ordered ZnS0.5Te0.5 (space group No. 160), (0001)-plane biaxial strain: +0.75% by HSE06@PBE -> computed smallest valence-to-conduction band gap at the same k-point 1.135 eV
ZnSiN2 (space group No. 160) by HSE06@PBE -> computed smallest valence-to-conduction band gap at the same k-point 2.166 eV
MgZn2O3 (space group No. 139) by AM05 -> computed smallest valence-to-conduction band gap at the same k-point 2.742 eV [experiment: MgZn2O3 (alloy, P63mc): band gap = 3.99 eV (film, optical transmission)]
AlBAs2 (space group No. 115) by LDA -> computed smallest valence-to-conduction band gap at the same k-point 0.546 eV
stishovite (SiO2) (space group No. 136), under an applied pressure of 5 GPa by PBE0@PBE -> computed smallest valence-to-conduction band gap at the same k-point 8.540 eV [experiment: SiO2 (P42/mnm) at ambient pressure: optical gap = 8.75 eV (single crystal, 290 K, optical absorption threshold)]
ordered Si0.5Ge0.25Sn0.25 (space group No. 115), (001) biaxial strain, ε∥ = -1.5%, ε⊥ = 0 by GGA-PBEsol -> computed smallest valence-to-conduction band gap at the same k-point 0.208 eV
zinc-blende ZnS (space group F-43m) by PBE+SOC -> computed smallest valence-to-conduction band gap at the same k-point 2.196 eV [experiment: band gap = 3.54 eV (zincblende, 300 K, direct)]
ZnO (space group No. 216), (001)-plane biaxial strain: +2.4% by WC -> computed smallest valence-to-conduction band gap at the same k-point 0.491 eV [experiment: unstrained ZnO (zinc blende, F-43m): band gap = 3.27 eV]
wurtzite AlN (space group No. 186), under an applied pressure of 8 GPa by LDA -> computed smallest valence-to-conduction band gap at the same k-point 4.515 eV [experiment: AlN (adamantine, P63mc) at ambient pressure: band gap = 6.2 eV (300 K)]
3C-SiC, under an applied pressure of 8 GPa by GW (G0W0@PBE) -> computed smallest valence-to-conduction band gap at the same k-point 5.678 eV [experiment: SiC (3C, F-43m) at ambient pressure: smallest direct gap = 6.0 eV (298 K)]
wurtzite ZnTe (space group P63mc), at 3 GPa by LDA -> computed smallest valence-to-conduction band gap at the same k-point 1.384 eV [experiment: ZnTe (P63mc): band gap = 2.3 eV (nanostructure, micro-photoluminescence of single nanowires at room temperature)]
cubic CdTe, (001) biaxial strain, ε∥ = +3.6%, ε⊥ = 0 by GW (G0W0@PBE) -> computed smallest valence-to-conduction band gap at the same k-point 1.060 eV [experiment: unstrained CdTe (F-43m): band gap = 1.5 eV (bulk)]
BN (space group F-43m), -4.5% biaxial strain in the (001) plane, other dimensions held by GW (G0W0@PBE) -> computed smallest valence-to-conduction band gap at the same k-point 11.31 eV [experiment: BN (hexagonal layered, P63/mmc): smallest direct gap = 6.36 eV (film, 300 K, photocurrent excitation spectroscopy)]
zinc-blende BP by HSE06 -> computed smallest valence-to-conduction band gap at the same k-point 4.379 eV [experiment: BP (F-43m): smallest direct gap = 4.25 eV (film, photo- and electroreflectance)]
half-Heusler ScNiSb, under an applied pressure of 10 GPa by GGA-PBEsol -> computed smallest valence-to-conduction band gap at the same k-point 1.475 eV
TiSi2C3 (space group No. 119), (001) biaxial strain, ε∥ = +3%, ε⊥ = 0 by HSEsol -> computed smallest valence-to-conduction band gap at the same k-point 1.705 eV
zinc-blende AlP (space group No. 216), under an applied pressure of 1.5 GPa by GW (G0W0@PBE) -> computed smallest valence-to-conduction band gap at the same k-point 4.354 eV [experiment: AlP (F-43m) at ambient pressure: smallest direct gap = 3.6 eV (298 K, at zone centre)]
ordered CdS0.5Te0.5 (space group No. 115), (001)-plane biaxial strain: -0.75% by GGA-PBE -> computed smallest valence-to-conduction band gap at the same k-point 0.388 eV
antifluorite K2Se (space group Fm-3m), at 3 GPa by PBE0@PBE -> computed smallest valence-to-conduction band gap at the same k-point 4.378 eV
cubic InP (space group No. 216), [001] axis strained uniaxially by +1.5% by HSE06 -> computed smallest valence-to-conduction band gap at the same k-point 1.220 eV [experiment: unstrained InP (F-43m): band gap = 1.35 eV (300 K)]